First-principles data

Formula & Space group & Method & Heat of formation [eV atom⁻¹] & measured \\
\hline
TaPt3 & P21/m & r²SCANh & -0.83 & - \\
barium nickel tetrafluoride (BaNiF$_4$) & Cmc2$_1$ & r²SCAN+U & -3.27 & - \\
hexagonal tantalum disilicide & - & HSE06, corrected for spin-orbit coupling & -0.53 & formation enthalpy -28 kcal/mol, or -0.405 eV/atom (approximate value) \\
uranium trisilicide (USi$_3$) & Pm$\bar{3}$m & BEEF-vdW & -0.37 & formation enthalpy -132.2 kJ/mol (direct-reaction calorimetry) \\